GdCu₅ [P6/mmm, no. 191], -1% uniaxial strain along [11-20] / PBEsol / lattice parameter a 4.990 Å / cell length c 4.036 Å / D_calc 9.126 g cm⁻³ / average nearest-neighbor distance 2.538 Å / minimum distance from Cu to its nearest neighbors 2.469 Å / first-shell Cu bond distance (max.) 2.495 Å [experimental value: unstrained GdCu5 (P6/mmm): a = 5.01, c = 4.12 Å (diffraction)]
Sn₃S₂Se₄ [P3m1, no. 156] / PBE+D3(BJ) / formation enthalpy -0.41 eV atom⁻¹
CdHgCu2S4 [P3m1] / PET-OMat-S (machine-learned potential) / K_0 62 GPa
GaB2N2Sb [Cm] / LDA / atomic volume 18.2 Å³/atom
Sn2CO6 [C222] / HSE06@PBE / theoretical direct gap E_g,dir 3.415 eV
Mn₂Fe₃Ni₅ [P2/m, no. 10], +1.5% biaxial strain in the (001) plane / MACE-MPA-0 (machine-learned potential) / atomic volume 11.8 Å³/atom
lithium niobate-type MgTiO₃ / SevenNet-0+D3(BJ) (machine-learned potential) / lowest ω_opt(Γ) (< 0 if imaginary) 221.6 cm⁻¹
Li₂HfO₃ [C2/m, no. 12], +1% biaxial strain in the (001) plane / HSE06@PBE / theoretical direct gap E_g,dir 6.554 eV
Ba₂SrTi₃O₉ [Amm2, no. 38], -1.2% biaxial strain in the (001) plane / MACE-MPA-0+D3(BJ) (machine-learned potential) / atomic volume 12.5 Å³/atom
HfNb₂CrC₄ [R3m, no. 160] / PBEsol / formation enthalpy -0.51 eV atom⁻¹
Ga₄TeSe₂S [P3m1, no. 156], P3m1 order with 12% unlike pairs / PBE+D3(BJ) / formation enthalpy -0.51 eV atom⁻¹
S [Pm3̄m, no. 221] / TPSS / atomic volume 17.4 Å³/atom [experimental value: S (Fddd): volume = 25.76 Å³/atom (298 K, diffraction)]
Au₇Ag [Pmmm, no. 47], -0.75% uniaxial strain along [001] / PBE+D3(BJ)+SOC / N(E_F) 0.304 states/eV per atom
epsilon-Ti₂N, -2.4% biaxial strain in the (001) plane, other dimensions held / r2SCAN / D(E) averaged from about 0.2 eV below to about 0.2 eV above E_F 0.440 states/eV per atom / strain energy 25.39 meV per atom / average in-plane stress (tensile positive) -14.20 GPa
wurtzite MgSe [P63mc] / PBEsol (remark: without LO-TO splitting) / maximum zone-center phonon frequency (no LO-TO splitting) 289 cm⁻¹
Ge₂As₂Te₅ [P3̄m1, no. 164] / LDA / theoretical bandgap energy 0.32 eV
Fe3Au [Pm-3m] / LDA / D(E) averaged from about 0.2 eV below to about 0.2 eV above E_F 0.968 states/eV per atom / spin polarisation of the electronic states near the Fermi level -68.13 % / highest spin moment of any atom 2.536 Bohr magnetons
wurtzite CdTe [P63mc], -0.5% biaxial strain in the (0001) plane / PBE0@PBE / theoretical bandgap energy 2.20 eV [experimental value: CdTe (P63mc): band gap = 1.47 eV (film, UV-Vis absorption)]
Sr₂BiNbO₆ [P4/mmm, no. 123] / LDA (remark: doubtful: it includes the strain energy of another functional's geometry) / formation enthalpy -2.71 eV atom⁻¹
CaSrHfZrO₆ [F4̄3m, no. 216] / SCAN / theoretical bandgap energy 4.05 eV
InGa₂AlP₄ [P4̄m2, no. 115] / PBEsol / formation enthalpy -0.38 eV atom⁻¹
α-Sn [Fd3̄m, no. 227] / SCAN / D(E) averaged from about 0.2 eV below to about 0.2 eV above E_F 0.071 states/eV per atom
Sn2Si4C5Ge [Pm], +2.4% uniaxial strain along [100] / LDA / D(E) averaged from about 0.4 eV below to about 0.4 eV above E_F 0.100 states/eV per atom
CuZnS₂ [P4̄m2, no. 115], +2% biaxial strain in the (110) plane, other dimensions held / PBE / D(E) averaged from about 0.2 eV below to about 0.2 eV above E_F 0.700 states/eV per atom / mean magnitude of the group velocity on the Fermi surface 3.077 10⁵ m/s / strain energy 6.838 meV per atom / average in-plane stress (tensile positive) 2.897 GPa
ordered Hf₀.₅Zr₀.₅N [P4/mmm, no. 123] / PBE / atomic volume 11.9 Å³/atom
SrH₄O₃ [Pmc2₁, no. 26], +1.6% biaxial strain in the (100) plane / optB88-vdW (remark: doubtful) / directionally averaged hole effective mass (harmonic mean) 3.175 m_0
BC2N [P2221], -1% uniaxial strain along [001] / GW (G₀W₀@PBE) / theoretical bandgap energy 3.44 eV [experimental value: unstrained BC2N (phase not stated): band gap = 2.0 eV]
BiSbS₃, free-standing 2D crystal, on the lattice of BiSbSe3 / PBEsol / lowest ω_opt(Γ) (< 0 if imaginary) 43.87 cm⁻¹
In3AlN4 [Pm], +2% uniaxial strain along [100], other dimensions held / PBEsol (remark: doubtful: the gap is so narrow that the bands may be inverted) / electron effective mass m* 0.05 m_0
BaMnAsBi [I4/mmm, no. 139] / PBE / lowest ω_opt(Γ) (< 0 if imaginary) 36.83 cm⁻¹
Ta₂WN₃ [P6̄2m, no. 189] / revPBE (remark: without LO-TO splitting) / maximum zone-center phonon frequency (no LO-TO splitting) 642 cm⁻¹
2H-CuInO2 [P63/mmc], +1% uniaxial strain along [0001] / AM05 / atomic volume 13.7 Å³/atom [experimental value: unstrained CuInO2 (R-3m): volume = 13.60 Å³/atom (diffraction)]